Calculated properties

| formula | space group | method | volume per atom [Å³/atom] | experimental value |
|---|---|---|---|---|
| FeHfCl6 | P-31c | r2SCAN+U+rVV10 | 25 | volume 25.10 Å³/atom (diffraction) |